Q: What does PET-OMat-S (machine-learned potential) give for magnesium zinc oxide (Mg2Zn3O5) [R3m, no. 160] (-1.6% biaxial strain in the (0001) plane)?
A: The volume is 12.1 Å³ per atom.

Task: estimate the PW91 result for RuSi2 [Fm-3m].
Answer: volume 15.4 Å³ per atom

Task: estimate the MACE-MPA-0 (machine-learned potential) result for cobalt germanide (Co2Ge) [P6_3/mmc, no. 194] (at 6 GPa).
Answer: volume 11.4 Å³ per atom

Q: What does PBE+D3(BJ) give for In2GaSeS3 [P3m1, no. 156] (at 4.5 GPa)?
A: The volume is 22.5 Å³ per atom.

Q: What does DFT-PBEsol give for Al2AgCuCl8 [P-4]?
A: The volume is 26.2 Å³ per atom.

Q: What does CHGNet 0.3.0 (machine-learned potential) give for YSc2N3 [I4/mmm] (-2.25% biaxial strain in the (110) plane)?
A: The volume is 12.5 Å³ per atom.

Experimentally, VN (Fm-3m) has a volume of 8.77 Å³/atom (diffraction).
Q: What does DFT (LDA) give for VN [Fm-3m]?
A: The volume is 8.3 Å³ per atom.

Task: estimate the DFT-PBE result for Hg3CdS2Te2 [P4/mmm] (at 1.5 GPa).
Answer: volume 25.0 Å³ per atom

Task: estimate the PET-MAD-S 1.6 (machine-learned potential) result for PbZnSSe [Pmm2].
Answer: volume 25.9 Å³ per atom

Measurements on unstrained NaNbO3 (Pbcm) find a volume of 11.92 Å³/atom (diffraction).
Task: estimate the PW91 result for sodium niobium oxide (NaNbO3) [R3m, no. 160] (+0.75% biaxial strain in the (0001) plane).
Answer: volume 12.8 Å³ per atom

Task: estimate the DFT (LDA) result for cesium lanthanum nickel arsenide (CsLaNi4As4) [C2/m, no. 12].
Answer: volume 18.4 Å³ per atom

Q: What does DFT-PBEsol give for Ga3N2P [P3m1, no. 156]?
A: The volume is 14.0 Å³ per atom.